First-principles data

* GeCl3 (R-3): rVV10 (remark: without LO-TO splitting) highest zone-center phonon 397 cm⁻¹
* Ga3AlSbAs3 (Amm2): PBEsol bulk modulus 63 GPa
* CuCNS (P63mc), +0.5% biaxial strain parallel to (10-10): SCAN0 calculated smallest direct gap 4.491 eV; vs measured: CuCNS (rhombohedral beta-CuCNS, R3m): smallest direct gap 3.84 eV (film, UV-vis absorption)
* lutetium tungsten nitride LuWN3 (P21/m): r2SCAN static dielectric constant 19.7
* lanthanum palladium silicide La2PdSi (Amm2), lattice parameters set to La2CuSi values: r2SCAN phonon-limited resistivity at 300 K 148.7 μΩ cm
* CdLi2SiSe2Te2 (C2): r2SCAN lowest optical phonon at the zone centre (negative if imaginary) 50.19 cm⁻¹, mean electronic relative permittivity 5.915, long-wavelength refractive index (mean over directions) 2.432
* InGa2P2As (Imm2): TASK hole mass (harmonic mean over directions) 0.230 m_e
* sodium lithium zirconium selenide NaLiZrSe3 (C2/m), +0.8% biaxial strain parallel to (001): r2SCAN calculated smallest direct gap 1.716 eV
* intermetallic Sc3PdAg2 (P4/mmm): PET-OMat-S (machine-learned potential) lowest optical phonon at the zone centre (negative if imaginary) 71.06 cm⁻¹
* InGaPSb (R3m), +3.6% uniaxial strain along [0001]: HSE06 calculated band gap 0.00 eV
* ZnCd3STe3 (R3m), +3% biaxial strain parallel to (11-20): r2SCAN (remark: without LO-TO splitting) highest zone-center phonon 253 cm⁻¹
* intermetallic Nb3TiMo4 (P4/mmm): HSE06 formation energy -0.09 eV per atom
* ScCo4Zn (F-43m), +1.5% uniaxial strain along [111]: PBEsol lowest optical phonon at the zone centre (negative if imaginary) 130.1 cm⁻¹
* lithium silver silicide LiAg2Si (Fm-3m): PET-OMat-S (machine-learned potential) formation energy -0.13 eV per atom
* yttrium scandium indium nitride Y3Sc2InN6 (C2/m): r2SCAN (remark: without LO-TO splitting) highest zone-center phonon 599 cm⁻¹
* intermetallic Mg5Ni (P4/mmm): optB88-vdW volume 19.6 Å³ per atom
* Cs3CuF6 (P-1), at 4 GPa: PET-OMat-S (machine-learned potential) lowest optical phonon at the zone centre (negative if imaginary) 43.65 cm⁻¹
* Ni2BaSi2N (I4/mmm): MACE-MPA-0 (machine-learned potential) elastic constant C44 56.07 GPa, Poisson's ratio (Hill average) 0.268, longitudinal speed of sound in a polycrystal 5.445 km/s, transverse speed of sound in a polycrystal 3.067 km/s, elastic Debye temperature 402.9 K
* intermetallic AlZr2Sn (I4/mmm): MACE-MPA-0 (machine-learned potential) (remark: without LO-TO splitting) highest zone-center phonon 242 cm⁻¹
* BaSrIn (F-43m): r2SCAN (remark: doubtful) phonon-limited resistivity at 300 K 88.2 μΩ cm
* cesium nitride CsN3 (P4/mmm): HSE06@PBE calculated band gap 4.90 eV
* Mg2LaHgP3 (P63/mmc), +2.4% uniaxial strain along [11-20]: LDA volume 23.5 Å³ per atom
* Sc2Se2Te (Immm): PET-OMAD-S+D3(BJ) (machine-learned potential) shear modulus (Hill average) 36.54 GPa, Young's modulus (Hill average) 87.74 GPa, Poisson's ratio (Hill average) 0.201, longitudinal speed of sound in a polycrystal 4.354 km/s, transverse speed of sound in a polycrystal 2.665 km/s, elastic Debye temperature 302.7 K
* barium titanium nitride BaTiN2 (P4/nmm): PET-OMat-S (machine-learned potential) volume 16.4 Å³ per atom